DFT results

We ran GGA-PBE on InGaNAs (space group R3m, No. 160) (-3% (0001) biaxial strain) and found that its lattice strain perpendicular to the (0001) planes is 1.792 %.

When Mg$_3$Au (space group P6$_3$/mmc, No. 194) (lattice fixed to that of Mg$_3$Ir) is calculated with LAK, the calculated band-gap energy is 0.00 eV.

We ran LDA+U on ordered SrHf$_{0.5}$Ti$_{0.5}$O$_3$ (space group Amm2, No. 38) (remark: doubtful) and found that its m$_e$* is 1.79 m_e.

When Ta$_3$V$_3$N$_4$ (space group P4mm, No. 99) is calculated with GGA-PBE, the enthalpy of formation is -0.92 eV atom⁻¹.

When a nanosheet of MoTe$_2$ (strained +1% along both in-plane axes) is calculated with LDA, the calculated smallest valence-to-conduction band gap at the same k-point is 1.160 eV.

We ran GLLB-SC on a nanosheet of Ga$_2$NCl and found that its harmonic mean of the directional hole effective masses is 0.525 m_e.

We ran PET-OMat-S (machine-learned potential) on CrMoN2 (space group P-3m1) and found that its C$_{44}$ is 245.5 GPa, its VRH Poisson's ratio is 0.223, its longitudinal sound velocity v$_l$ (polycrystalline) is 8.060 km/s, its S-wave velocity of the polycrystalline material is 4.812 km/s and its Debye temperature Θ$_D$ from the average sound velocity is 755.2 K.

When ThTi$_2$O$_6$ (space group C2/c, No. 15) (uniaxially strained by +0.5% along [010]) is calculated with GGA-PBEsol, the lowest optical-branch frequency at the BZ center (negative for an imaginary mode) is 80.09 cm^-1, the one-third of the trace of the high-frequency dielectric tensor is 5.772 and the n$_∞$ (orientational average) is 2.403.

When CoAgSnSb (space group Pmn2$_1$, No. 31) is calculated with GGA-PBEsol, the DOS within ~0.2 eV of E$_F$ is 0.653 states/eV per atom, the spin polarization ratio near the Fermi energy is -18.90 % and the largest on-site spin moment is 0.590 μB.

When SbCoO$_2$S (space group Pmm2, No. 25) is calculated with GGA-PBEsol (remark: not the ground state), the DOS within ~0.2 eV of E$_F$ is 0.414 states/eV per atom, the spin polarization ratio near the Fermi energy is -34.48 % and the largest on-site spin moment is 1.669 μB.

We ran GGA-PBE on ordered GaAs$_{0.25}$P$_{0.75}$ (space group P$\bar{4}$3m, No. 215) (uniaxially strained by -1.2% along [110]) and found that its crystal density is 4.338 g cm⁻³, its mean distance to the closest neighbouring atom is 2.392 Å, its distance from arsenic to the closest atom in its first coordination shell is 2.443 Å, its maximum distance from As to its first-shell neighbors is 2.452 Å and its average transverse strain is 0.256 %.

We ran PBE+U on AgVTiO$_4$ (space group Cmcm, No. 63) and found that its volume per atom is 12.2 Å^3/atom.

We ran r²SCAN on PtPdNi$_2$Si$_2$Ge$_2$ (space group Pm, No. 6) and found that its volume per atom is 14.1 Å^3/atom.

We ran PW91 on NaBiS2 (space group P4/mmm) (at 1 GPa) and found that its volume per atom is 22.9 Å^3/atom.

When SnO$_2$ (space group P4$_2$/nmc, No. 137) is calculated with rigid-ion Morse (force field) (remark: doubtful: the cell is unstable against strain in DFT), the C$_{11}$ is 322.9 GPa, the C$_{12}$ is 210.8 GPa, the C$_{13}$ is 23.70 GPa, the C$_{33}$ is 170.5 GPa and the C$_{44}$ is -14.40 GPa.

Experiment gives unstrained Sr3Co2O5Cl2 (I4/mmm) a volume of 15.33 Å³/atom (diffraction). When Ruddlesden–Popper Sr$_3$Co$_2$O$_5$Cl$_2$ (-1% (001) biaxial strain) is calculated with GGA-PBEsol, the volume per atom is 14.5 Å^3/atom.

When a nanosheet of CuInTe$_2$ is calculated with HSEsol, the calculated smallest valence-to-conduction band gap at the same k-point is 1.527 eV.

When ordered ZnS$_{0.375}$Se$_{0.375}$Te$_{0.25}$ (space group P3m1, No. 156) is calculated with Stillinger-Weber (force field), the C$_{44}$ is 29.20 GPa.

When HfTa$_2$N$_3$ (space group P$\bar{3}$m1, No. 164) is calculated with MACE-MPA-0 (machine-learned potential), the C$_{44}$ is 102.6 GPa, the VRH Poisson's ratio is 0.402, the longitudinal sound velocity v$_l$ (polycrystalline) is 5.189 km/s, the S-wave velocity of the polycrystalline material is 2.097 km/s and the Debye temperature Θ$_D$ from the average sound velocity is 316.4 K.

In experiments on BaGa2As2 (P21/c), the volume is 25.62 Å³/atom (200 K, diffraction). We ran PET-OMAD-S (machine-learned potential) on BaGa2As2 (space group P21/c) and found that its volume per atom is 25.2 Å^3/atom.

We ran r²SCAN on B2 TiCo and found that its DOS within ~0.2 eV of E$_F$ is 0.592 states/eV per atom, its average Fermi velocity is 4.213 10⁵ m/s, its spin polarization ratio near the Fermi energy is 66.39 % and its largest on-site spin moment is 1.362 μB.

We ran r2SCAN+D3(BJ)-ATM on GaAl$_2$As$_3$ (space group P3m1, No. 156) and found that its volume per atom is 22.6 Å^3/atom.

When PtAu (space group P4/mmm, No. 123) (+0.5% (110) biaxial strain) is calculated with EAM (force field) (remark: without LO-TO splitting), the ω$_{max}$(Γ) is 139 cm^-1.

When Mg3Zn5O8 (space group Pm) is calculated with HSE06@PBE, the calculated smallest valence-to-conduction band gap at the same k-point is 3.403 eV.